{"formula": "Ca7W4O19 (calcium tungsten oxide)", "sg": "C2/m, No. 12", "xc": "HSE06", "computed minimum direct band gap [eV]": 4.16, "computed E_gap with SO coupling [eV]": 4.08}
{"formula": "wolframite-type scandium tantalate", "sg": "P2/c, No. 13", "xc": "HSE06", "computed minimum direct band gap [eV]": 5.83, "ρ [g/cm³]": 6.91, "energy above the convex hull of competing phases [meV per atom]": -68}
{"formula": "AgCuCdSiSe4", "sg": "I-4, No. 82", "xc": "HSE06", "computed minimum direct band gap [eV]": 1.41}
{"formula": "Cu2ZnSiTe2S2", "sg": "C2, No. 5", "xc": "HSE06", "computed minimum direct band gap [eV]": 1.63}
{"formula": "Y3BiO6 (yttrium bismuth oxide)", "sg": "R-3, No. 148", "xc": "HSE06", "computed minimum direct band gap [eV]": 3.86, "computed E_gap with SO coupling [eV]": 3.40}
{"formula": "Rb2CrS3 (rubidium chromium sulfide)", "sg": "C2/c, No. 15", "xc": "HSE06", "computed minimum direct band gap [eV]": 1.20}
{"formula": "LiNO3", "sg": "R-3c", "case": "no spin", "xc": "r2SCANh", "computed minimum direct band gap [eV]": 5.17, "ρ [g/cm³]": 2.44, "observed": "LiNO3 (hexagonal, R-3c): density 2.38 g/cm³"}
{"formula": "CdAl4Sb4S", "sg": "Imm2, No. 44", "xc": "HSE06", "computed minimum direct band gap [eV]": 1.75, "computed E_gap with SO coupling [eV]": 1.63}
{"formula": "BiCd4O(BO3)3", "sg": "Cm", "xc": "HSE06", "computed minimum direct band gap [eV]": 4.23}
{"formula": "Fe2Te4O11", "sg": "P21/c, No. 14", "xc": "r2SCAN+U", "computed minimum direct band gap [eV]": 2.53, "computed E_gap with SO coupling [eV]": 2.51}
{"formula": "intermetallic Cs3AuPb4", "sg": "Pmmn, No. 59", "xc": "HSE06", "computed minimum direct band gap [eV]": 1.18, "computed E_gap with SO coupling [eV]": 0.89}
{"formula": "SrNi2(AsO4)2", "sg": "R-3, No. 148", "xc": "r2SCAN+U", "computed minimum direct band gap [eV]": 3.71, "computed E_gap with SO coupling [eV]": 3.71}
{"formula": "TlBrCl", "sg": "Fmm2, No. 42", "xc": "HSE06", "computed minimum direct band gap [eV]": 3.20}
{"formula": "Sc2GeO5", "sg": "C2/c, No. 15", "xc": "HSE06", "computed minimum direct band gap [eV]": 6.16}
{"formula": "wurtzite-derived Zn3WN4", "xc": "HSE06", "computed minimum direct band gap [eV]": 4.04, "computed E_gap with SO coupling [eV]": 3.83, "ρ [g/cm³]": 7.36, "energy above the convex hull of competing phases [meV per atom]": -126, "observed": "band gap 4.0 eV (powder, diffuse reflectance)"}
{"formula": "pyrochlore lutetium stannate", "xc": "r2SCANh", "computed minimum direct band gap [eV]": 4.38, "computed E_gap with SO coupling [eV]": 4.36, "ρ [g/cm³]": 8.56, "energy above the convex hull of competing phases [meV per atom]": -22}